| Formula | Symmetry | Case | Functional | Remark | Average volume per atom [Å^3/atom] | expt. |
|---|---|---|---|---|---|---|
| Ta2Mn2Cr3Ru | Pmmm | - | rMS-RPBEl | doubtful | 14.1 | - |
| Sc2PdSb3 | P-4m2 | - | PBEsol | - | 22.0 | - |
| ordered BaMg0.75Zn0.25 | P4/mmm | - | rMS-RPBEl | - | 40.8 | - |
| ordered Ta0.25Nb0.75P2 | P1 | - | r2SCAN | - | 16.0 | - |
| InAl5SbAs5 | P3m1 | - | SevenNet-0 (machine-learned potential) | - | 25.6 | - |
| alpha-Pt2Si | - | - | MACE-MPA-0 (machine-learned potential) | doubtful | 15.6 | volume = 15.49 Å³/atom (diffraction) |
| LiF2H | R-3m | +1.5% biaxial strain in the (11-20) plane | LDA | - | 8.1 | - |
| YFe2Ge2 | I4/mmm | +2.25% biaxial strain in the (001) plane | MACE-MPA-0 (machine-learned potential) | - | 16.1 | - |
| ordered Hf1.5Ti1.5Ni2Zn | I4/mmm | I4/mmm chemical order, 78% hetero-pairs | PBEsol | - | 14.9 | - |
| Sr2Sc2O5 | Pbam | at 6 GPa | rigid-ion Morse (force field) | - | 13.6 | - |
| Sr3PbCu2O6 | P1 | Cm-ordered | HSE06 | doubtful: this method may have relaxed the cell to another structure than the given one | 14.9 | - |
| Sr3C | Cmme | - | r2SCAN | - | 37.0 | - |
| TiAg | R-3m | - | r2SCAN-L | - | 17.2 | TiAg (P4/mmm): volume = 17.17 Å³/atom (diffraction) |
| PbZnSSe | P63mc | - | BEEF-vdW | - | 29.9 | - |
| Mo3Se4Te2 | P3m1 | at p = 1 GPa | CHGNet 0.3.0+D3(BJ) (machine-learned potential) | - | 21.0 | - |
| MgLaAgGa2 | I-4m2 | - | optB88-vdW | - | 22.1 | - |